Computed values

Crystal	Symmetry	Case	Functional	Remark	Result	experimental value
Ca$_2$SrP$_2$O$_8$	R$\bar{3}$m, no. 166	+2.4% uniaxial strain along [0001]	DFT (r2SCAN)	-	volume 11.9 Å³ per atom	-
wurtzite AlSb	-	-	PET-OMAD-S (machine-learned potential)	-	lowest optical phonon at the zone centre (negative if imaginary) 47.60 cm⁻¹	-
Hg$_3$Cd$_3$SeTe$_5$	P3m1, no. 156	on the lattice of Hg3Zn3SeTe5	DFT (r2SCAN)	-	mean distance to the nearest neighbour 2.708 Å; mean distance from the Cd site to its 4 nearest neighbours 2.712 Å	-
Ni$_3$Fe	R$\bar{3}$m, no. 166	+3% biaxial strain in the (0001) plane	PET-OMat-S (machine-learned potential)	-	energy relative to the unstrained cell 22.12 meV/atom; mean in-plane stress, positive in tension 9.974 GPa	-
Ga$_2$AlN$_3$	P3m1, no. 156	at 6 GPa	PW91	-	mean electron effective mass 0.25 electron masses	-
Hf$_8$C$_5$	R$\bar{3}$m, no. 166	+2% biaxial strain in the (0001) plane, other dimensions held	DFT (r2SCAN)	-	mean distance to the nearest neighbour 2.291 Å; shortest distance from C to its first shell of neighbours 2.280 Å; longest distance from C to its first shell of neighbours 2.350 Å	-
Ti$_3$V$_3$Al$_2$C$_4$	P3m1, no. 156	-	SevenNet-l3i5 (machine-learned potential)	-	elastic constant C44 71.41 GPa; Poisson's ratio (Hill average) 0.284; longitudinal speed of sound in a polycrystal 7.554 km/s; transverse speed of sound in a polycrystal 4.150 km/s; elastic Debye temperature 603.4 K	-
Se	C2/m	-	PBE+D3(BJ)	-	lattice constant a 6.728 Å; lattice constant b 3.790 Å; lattice constant c 5.166 Å; density 5.974 g/cm³; mean distance to the nearest neighbour 2.665 Å; β of the conventional cell 91.26 °	Se (hexagonal chains, P3121): density 4.81 g/cm³ (298 K)
ordered ZnS$_{0.5}$Se$_{0.5}$	P6$_3$mc, no. 186	+3% biaxial strain in the (0001) plane, other dimensions held	DFT (PBE)	-	mean distance to the nearest neighbour 2.429 Å; shortest distance from S to its first shell of neighbours 2.379 Å; longest distance from S to its first shell of neighbours 2.456 Å	-
Nb$_3$Ni$_3$SnGeSi$_2$	Pm, no. 6	-	DFT (PBEsol)	-	volume 15.4 Å³ per atom	-
InS	C2/m, no. 12	-	PBE+D3(BJ)	-	lowest optical phonon at the zone centre (negative if imaginary) 54.15 cm⁻¹	-
Ba2SrTi3O9	Cmmm	+1.6% uniaxial strain along [100], other dimensions held	DFT (r2SCAN)	-	energy relative to the unstrained cell 3.058 meV/atom; uniaxial stress, positive in tension 5.289 GPa	-
Ba$_3$Sn$_2$TiO$_9$	P4/mmm, no. 123	+1.6% biaxial strain in the (100) plane	DFT (r2SCAN)	-	lattice constant c 12.44 Å; density 6.654 g/cm³; mean distance to the nearest neighbour 2.201 Å; shortest distance from Sn to its first shell of neighbours 2.027 Å; longest distance from Sn to its first shell of neighbours 2.130 Å; strain normal to the (100) plane -0.996 %	-
ordered Mg$_{0.5}$Cd$_{0.5}$Cl$_2$	-	isolated sheet	DFT (PBE)	-	ionization potential 7.97 eV	-
Mg4CBr4	I4/mmm	-	GLLB-SC	doubtful	hole mass (harmonic mean over directions) 0.644 m_e	-
FeAl	Pm$\bar{3}$m, no. 221	-	DFT (PBE)	-	density of states within about 0.2 eV of the Fermi level 1.100 states/eV per atom; mean Fermi velocity 3.066 10⁵ m/s; spin polarisation near the Fermi level -78.01 %; largest spin moment on one atom 0.817 μB	ordered moment 0 μB (for Fe)